Simulation summary

CaBi2RuO8 (calcium bismuth ruthenium oxide) (P2/m)
functional: r2SCAN meta-GGA
electrons per atom (filled shells, O 2p): 4.9
band centre from the Fermi level (filled shells, O 2p): -3.51 eV

TiO(SO4)·H2O (P212121)
functional: r2SCAN meta-GGA
gap slope with pressure: 25.7 meV/GPa
calculated gap slope with log volume: -0.84 eV
calculated least direct gap slope with log volume: -1.01 eV
hydrostatic bulk modulus: 32.7 GPa

Remeika phase Sm3Rh4Sn13
functional: r2SCAN meta-GGA
reflectance (450 nm): 62 %
reflectance (550 nm): 59 %
reflectance (633 nm): 58 %
reflectance (650 nm): 59 %

MgRhPt intermetallic (Imma)
functional: r2SCAN meta-GGA
elastic constant (C44): 102 GPa
elastic constant (C55): 98.5 GPa
elastic constant (C66): 52.9 GPa

Cs2BaTa6O3Br15 (P-31c)
functional: r2SCAN+rVV10
site moments (Ta): 0.04 μB

BaCu3 intermetallic (Pmmn)
functional: r2SCAN meta-GGA
elastic constant (C11): 115 GPa
elastic constant (C12): 35.3 GPa
elastic constant (C13): 20.4 GPa
elastic constant (C22): 69.8 GPa
elastic constant (C23): 40.6 GPa
elastic constant (C33): 79.3 GPa

Mn2Pd3Al intermetallic (P2/m)
functional: r2SCAN meta-GGA
elastic constant (C46): 21.0 GPa

Ba2Au3Sn intermetallic (Pmm2)
functional: r2SCAN meta-GGA
mean Bader basin volume (Ba): 26.8 Å³
mean Bader basin volume (Au): 30.8 Å³
mean Bader basin volume (Sn): 30.9 Å³

MnPuO4(OH)2 (Cm)
functional: HSE06 hybrid DFT
calculated band gap: 1.8 eV

K3Sr2RuO6 (potassium strontium ruthenium oxide) (C2/m)
functional: r2SCAN shifted to the HSE06 gap
onset of direct absorption at 1 per μm: 3.15 eV
calculated onset above band gap: 0.09 eV
onset of direct absorption at 10 per μm: 3.23 eV
direct absorption at 589 nm: 0.00 per μm
efficiency of an ideal solar cell 0.5 μm thick by direct absorption: 1.9 %

Rb3EuV2O8 (rubidium europium vanadium oxide) (P-3m1)
functional: HSE06 hybrid DFT
calculated least direct gap: 3.49 eV

MgRhIn2 intermetallic (Cmcm)
functional: r2SCAN meta-GGA
field gradient Vzz (In): -7.99 ×10²¹ V/m²
field gradient's asymmetry (In): 0.92
quadrupole coupling size (In): 149 MHz
highest NQR line (In): 23.1 MHz

alpha-Sr2VO4 (I4/mmm)
functional: r2SCAN+U
shear modulus: 73.2 GPa
Young's modulus: 185 GPa
Poisson ratio: 0.26
density: 5.14 g/cm³
hydrostatic bulk modulus: 129 GPa
universal anisotropy index: 0.13
expt.: bulk modulus = 135 GPa (powder, Vinet fit)

Ce5ON4 (Immm)
functional: r2SCAN meta-GGA
resistivity times mean free path along worst axis: 22.6 ×10⁻¹⁶ Ω m²

Cs4TeSe (P4/mmm)
functional: r2SCAN+rVV10
nearest neighbours (Cs–Se): 3.66 Å
nearest neighbours (Cs–Te): 3.79 Å

Cr2XeF10 (P-1)
functional: r2SCAN+U+rVV10
elastic constant (C45): -0.9 GPa
elastic constant (C46): -1.9 GPa
elastic constant (C56): -2.5 GPa

MnVO3 (manganese vanadium oxide) (Cmcm)
functional: r2SCAN+U
volume: 15 Å³/atom

BaInCl3 (barium indium chloride) (P21/m)
functional: r2SCAN+rVV10
energy of formation: -2.2 eV/atom

MgAu5Zn6 intermetallic (Immm)
functional: r2SCAN meta-GGA
absorption of a small sphere in water (400 to 700 nm): 13 μm²/μm³
absorption of a small sphere in water (700 to 1350 nm): 2.3 μm²/μm³

MgHfB4 (magnesium hafnium boride) (P6/mmm)
functional: r2SCAN meta-GGA
shear modulus: 154 GPa
Young's modulus: 363 GPa
Poisson ratio: 0.18
density: 6.93 g/cm³
hydrostatic bulk modulus: 186 GPa
universal anisotropy index: 1.5

CdGe2O5 (P-1)
functional: r2SCAN shifted to the HSE06 gap
refractive index at long wavelengths: 1.89
electronic permittivity: 3.59
refractive index at 589 nm: 1.93
birefringence at long wavelengths: 0.041
birefringence at 589 nm: 0.042
Abbe number: 40

La2Rh3GaSi4 (lanthanum rhodium gallium silicide) (P-4m2)
functional: r2SCAN meta-GGA
energy of formation: -0.9 eV/atom

MgWTe3O12 (P2)
functional: r2SCAN meta-GGA
mean electron mass: 0.95 m_e

CuMnIn4S8 (copper manganese indium sulfide) (R3m)
functional: r2SCAN meta-GGA
elastic constant (C11): 125 GPa
elastic constant (C12): 60.1 GPa
elastic constant (C13): 47.6 GPa
elastic constant (C33): 124 GPa
elastic constant (C44): 19.4 GPa
elastic constant (C14): 14.1 GPa